Calculated properties

Ca1 O2 [#33], start: r²SCAN; GW (G₀W₀@r²SCAN); computed band gap Eg 7.0 eV
V3O2F4 [P42/mnm]; DFT-r2SCAN; computed band gap Eg 0.6 eV
N5 Sc1 Ti3 [#8]; an optimally tuned hybrid; computed band gap Eg 1.8 eV
Gd2O3 [Fddd]; DFT-PBE; computed band gap Eg 3.1 eV; vs expt.: Gd2O3 (bixbyite, Ia-3): band gap = 5.3 eV
O2 Os1 [#31]; DFT-r2SCAN; computed band gap Eg 0.0 eV
Al2 Cd1 Na2 Te5 [#5]; HSEsol; computed band gap Eg 2.5 eV
Br3 Cl1 Cu3 Li1 [#160]; DFT-HSE06; computed band gap Eg 2.9 eV
Ga1 O4 Ta1 [#7]; DD-r²SCANH with spin-orbit coupling; computed band gap Eg 5.6 eV; vs expt.: Ga1 O4 Ta1 (P2/c): band gap = 4.61 eV (powder, diffuse reflectance)
Br4 Na1 Ti1 [#14]; r²SCAN+rVV10; computed band gap Eg 0.6 eV
C5 Hf1 W4 [#194]; DFT-r2SCAN; computed band gap Eg 0.0 eV
Ag1 Bi1 Se3 Sn1 [#156]; HSE06 with spin-orbit coupling; computed band gap Eg 0.0 eV
Se4 Si1 Zn2 [#121]; DFT-HSE06; computed band gap Eg 3.0 eV